Simulation summary

NaPd3Si2 (Imma); GGA-PBEsol; cell volume per atom: 16.2 Å³/atom
LiAgO₂ (Pnma, orthorhombic); r2SCAN+rVV10; cell volume per atom: 11.7 Å³/atom
CdSbS2Br (C2/m); r2SCAN+rVV10; cell volume per atom: 24.5 Å³/atom [measured: volume = 24.56 Å³/atom (293 K, diffraction)]
YGaGe (I41md); r²SCAN; cell volume per atom: 20.6 Å³/atom
Ta₃O₇F (Pmma, orthorhombic); r2SCAN+rVV10; cell volume per atom: 13.2 Å³/atom
Na₂MoO₃S (P2₁/m, monoclinic); r2SCAN+rVV10; cell volume per atom: 17.0 Å³/atom
TiV3Mn4As4 (P-43m); GGA-PBE; cell volume per atom: 15.1 Å³/atom
SrZn₅ (Pnma, orthorhombic); r²SCAN; cell volume per atom: 18.7 Å³/atom [measured: volume = 19.59 Å³/atom (diffraction)]
Bi₂Mg₂Te₅ (P3̄m1, trigonal); rev-vdW-DF2; cell volume per atom: 31.2 Å³/atom
NaY(CO₃)₂ (Pmc2₁, orthorhombic); r²SCAN; cell volume per atom: 11.2 Å³/atom
Rh₅CdZnIn₃₇ (P4, tetragonal); r²SCAN; cell volume per atom: 24.3 Å³/atom
BaPb₂P₂ (R3m, rhombohedral); r²SCAN; cell volume per atom: 31.1 Å³/atom